Simulation summary

rhombohedral BaSrSTe (R3m, rhombohedral)
functional: r²SCAN
hole mass (harmonic mean over directions): 0.516 m_e
shear modulus (Hill average): 23.61 GPa
Young's modulus (Hill average): 58.94 GPa
elastic constant C11: 67.08 GPa
elastic constant C12: 22.00 GPa

rhombohedral HgInN3O6 (R3, rhombohedral)
functional: r²SCAN
hole mass (harmonic mean over directions): 1.515 m_e

wurtzite ZnS (P63mc), +3.6% shear strain between [1-100] and [11-20]
functional: DFT-LDA
hole mass (harmonic mean over directions): 0.439 m_e
energy relative to the unstrained cell: 2.720 meV/atom
shear stress: 1.312 GPa
measured: unstrained ZnS (P63mc): hole mass 1.4 m_e (along c, top)

monoclinic CBr3F3Ge (C2/m, monoclinic), at a pressure of 2 GPa
functional: r2SCAN+rVV10
remark: doubtful
hole mass (harmonic mean over directions): 1.584 m_e

CaCdPH (P63mc), +2% biaxial strain in the (0001) plane, other dimensions held
functional: GGA-PBEsol
remark: doubtful: two programs disagree under PBEsol
hole mass (harmonic mean over directions): 0.603 m_e

ScOCl (Pmmn)
functional: rev-vdW-DF2
remark: doubtful
hole mass (harmonic mean over directions): 0.902 m_e

Pb4Se3Te, two-dimensional crystal
functional: DFT-LDA
remark: doubtful
hole mass (harmonic mean over directions): 0.113 m_e

monoclinic LaYO3 (P2/c, monoclinic)
functional: HISS
remark: doubtful
hole mass (harmonic mean over directions): 1.140 m_e

low cristobalite (SiO2)
functional: GLLB-SC
hole mass (harmonic mean over directions): 2.307 m_e

Cs3AuGe4 (Pmmn), +2.4% biaxial strain in the (001) plane
functional: GGA-PBEsol
remark: doubtful
hole mass (harmonic mean over directions): 0.342 m_e

rhombohedral KCN (R3m, rhombohedral), at a pressure of 10 GPa
functional: TM
hole mass (harmonic mean over directions): 3.196 m_e

monoclinic C3H3BrN2O3 (P2_1/m, monoclinic), ε_biax = +1% in the (100) plane
functional: r2SCAN+D3(BJ)
remark: doubtful
hole mass (harmonic mean over directions): 2.840 m_e

orthorhombic Sr4SeTe3 (Cmmm, orthorhombic), uniaxially strained by -2.4% along [100]
functional: GGA-PBEsol
hole mass (harmonic mean over directions): 0.339 m_e
energy relative to the unstrained cell: 3.089 meV/atom
uniaxial stress, positive in tension: -1.214 GPa

monoclinic C14H8S6 (P2_1/c, monoclinic), at a pressure of 4 GPa
functional: mBEEF
hole mass (harmonic mean over directions): 1.830 m_e

AuAlBrI3 (P1)
functional: DFT-LDA
hole mass (harmonic mean over directions): 0.552 m_e

monoclinic Al4PAsSb2 (Cm, monoclinic), uniaxially strained by -3% along [001]
functional: mBJ
hole mass (harmonic mean over directions): 0.296 m_e

hexagonal MoS2 (P-6m2, hexagonal), at a pressure of 2 GPa
functional: r2SCAN+rVV10
hole mass (harmonic mean over directions): 0.736 m_e
median energy of the optical transitions: 4.206 eV
measured: MoS2 (2H, P63/mmc) at ambient pressure: hole mass 0.8 m_e (in the basal plane, 20 K, ARPES)

monoclinic CaLi4As2 (C2/m, monoclinic), at the lattice parameters of CaLi4P2
functional: r²SCAN
hole mass (harmonic mean over directions): 0.373 m_e

SnZrBr6 (C2/m)
functional: rev-vdW-DF2
remark: doubtful
hole mass (harmonic mean over directions): 0.444 m_e

monoclinic C5FeO5 (C2/c, monoclinic)
functional: MGGAC
remark: doubtful
hole mass (harmonic mean over directions): 6.495 m_e

Ca2SnTe3 (P-3m1)
functional: GGA-PBEsol
hole mass (harmonic mean over directions): 0.309 m_e
shear modulus (Hill average): 24.81 GPa
Young's modulus (Hill average): 62.20 GPa
elastic constant C11: 71.87 GPa
elastic constant C12: 21.04 GPa

InGeS3 (C2/m), at 0.5 GPa
functional: mBJ
remark: doubtful
hole mass (harmonic mean over directions): 1.109 m_e

C18H16Cl2N4Pd (P-1), at 0.5 GPa
functional: rVV10
remark: doubtful
hole mass (harmonic mean over directions): 5.061 m_e

orthorhombic Mg2Cd3SSe4 (Imm2, orthorhombic)
functional: GGA-PBEsol
hole mass (harmonic mean over directions): 0.624 m_e
shear modulus (Hill average): 15.44 GPa
Young's modulus (Hill average): 42.16 GPa
Poisson's ratio (Hill average): 0.365
longitudinal speed of sound in a polycrystal: 3.989 km/s

trigonal SrZrTeO6 (P312, trigonal)
functional: HLE17
remark: doubtful
hole mass (harmonic mean over directions): 5.846 m_e

GeHF3 (P63), at 8 GPa
functional: r2SCAN+rVV10
hole mass (harmonic mean over directions): 2.204 m_e

orthorhombic Al2Te3 (Imm2, orthorhombic)
functional: WC
hole mass (harmonic mean over directions): 0.685 m_e

orthorhombic LaSc3O6 (Imm2, orthorhombic), ε_biax = +0.5% in the (010) plane
functional: r²SCAN
hole mass (harmonic mean over directions): 1.140 m_e
energy relative to the unstrained cell: 0.562 meV/atom
mean in-plane stress, positive in tension: 1.679 GPa

tetragonal CuPN2 (I-42d, tetragonal), ε_biax = +1.6% in the (100) plane
functional: r²SCAN
remark: doubtful
hole mass (harmonic mean over directions): 2.021 m_e

triclinic Sc2Si4O11 (P-1, triclinic), uniaxially strained by +1.6% along [100]
functional: r2SCAN+D3(BJ)
remark: doubtful
hole mass (harmonic mean over directions): 5.830 m_e

Li2Si3O7 (Pbcm), +1.6% uniaxial strain along [100]
functional: HSE
remark: doubtful
hole mass (harmonic mean over directions): 4.115 m_e

monoclinic C12H8O2S (C2/c, monoclinic)
functional: GAM
hole mass (harmonic mean over directions): 3.282 m_e